Calculated properties

[optB88-vdW] Sr2Si5N8 in #31: volume per atom = 12.3 A^3/atom
[PET-MAD (a learned potential that was trained on r²SCAN), at its own relaxed structure and not DFT's] KF in #225: volume per atom = 18.8 A^3/atom; vs experiment: volume = 19.11 Å³/atom (diffraction)
[vdW-DF3-opt2] Re2C in P63/mmc: volume per atom = 11.6 A^3/atom
[vdW-DF2] zircon GdVO4: volume per atom = 14.7 A^3/atom; vs experiment: volume = 13.63 Å³/atom (diffraction)
[r²SCAN] YbAgGe in #189: volume per atom = 20.6 A^3/atom; vs experiment: volume = 19.81 Å³/atom (diffraction)
[PET-OMat (a learned potential that was trained on PBE), at its own relaxed structure and not DFT's] Cr7C3 in Pnma: volume per atom = 9.4 A^3/atom; vs experiment: volume = 9.63 Å³/atom (diffraction)
[r²SCAN+D3] rock-salt CaS in #225: volume per atom = 22.7 A^3/atom; vs experiment: volume = 23.03 Å³/atom (diffraction)
[LAK] V2AlC MAX phase in P63/mmc: volume per atom = 12.0 A^3/atom
[optB86b-vdW] sillenite-type Bi12SiO20: volume per atom = 15.7 A^3/atom; vs experiment: volume = 15.63 Å³/atom (diffraction)
[PBE+D3] SrHI3O9 in #14: volume per atom = 15.0 A^3/atom
[vdW-DF2] Ba2YGaTe5 in #36: volume per atom = 39.4 A^3/atom; vs experiment: volume = 34.73 Å³/atom (153 K, diffraction)
[PBE+U] Bi2MnTe4 in #166: volume per atom = 34.1 A^3/atom; vs experiment: volume = 31.69 Å³/atom (diffraction)
[LDA] α-GdC2: volume per atom = 13.6 A^3/atom
[GGA-PBE] LuCo3 in #166: volume per atom = 14.1 A^3/atom
[optB86b-vdW] orthorhombic IrSi: volume per atom = 14.3 A^3/atom; vs experiment: volume = 13.99 Å³/atom (diffraction)
[BLYP] chromite (FeCr2O4): volume per atom = 10.9 A^3/atom; vs experiment: volume = 10.50 Å³/atom (diffraction)